| Crystal | Symmetry | Case | Method | Remark | Volume per atom [A^3/atom] | observed |
|---|---|---|---|---|---|---|
| Cu₅CdO₆ | P3m1 | pressure: 8 GPa | MACE-MPA-0 (machine-learned potential) | doubtful: it relaxed to a cell whose proportions differ from the given one's by over 8% | 11.6 | - |
| CSi₃ | P3m1 | - | DFT-LDA | - | 14.3 | - |
| antifluorite Na₂O | - | -2.4% [111] uniaxial strain | GGA-PBE | - | 14.4 | unstrained Na2O (Fm-3m): volume = 14.25 Å³/atom (diffraction) |
| Ta₂Zn₂O₇ | C2/m | - | vdW-DF2 | - | 14.4 | - |
| W₅Ti₂ | Fmmm | +1% [100] uniaxial strain | BLYP | - | 16.8 | - |
| InLiCl₄ | R-3m | - | PBE+D3(BJ) | - | 22.4 | - |
| MgZn3O4 | Amm2 | -2% uniaxial strain along [010] | GGA-PBE | - | 12.8 | - |
| GaSr₂SbO₆ | Fm-3m | ε_biax = +2% in the (110) plane | RPBE | - | 13.7 | - |
| WSeTe | P-6m2 | - | DFT-LDA | - | 21.7 | - |
| ZrHfO₄ | P-4m2 | -1.6% [001] uniaxial strain | GGA-PBE | - | 11.2 | - |
| Ni₂RuSi₆ | P-3m1 | ε_biax = +2.4% in the (0001) plane | PET-OMat-S (machine-learned potential) | - | 14.4 | - |
| Au₂Sc | Fd-3m | - | GGA-PBEsol | - | 18.9 | - |
| zinc-blende GaN | F-43m | ε_biax = +0.75% in the (001) plane | GFN1-xTB (tight binding) | - | 13.0 | unstrained GaN (P63mc): volume = 11.52 Å³/atom (diffraction) |
| zinc-blende InSb | F-43m | -0.5% uniaxial strain along [001] | GGA-PBE | - | 36.5 | unstrained InSb (F-43m): volume = 33.98 Å³/atom (diffraction) |
| VN | I4/mmm | - | GGA-PBE | - | 8.7 | VN (Fm-3m): volume = 8.77 Å³/atom (diffraction) |
| Hf2ZrO6 | P-3m1 | - | MACE-MPA-0+D3(BJ) (machine-learned potential) | - | 10.9 | - |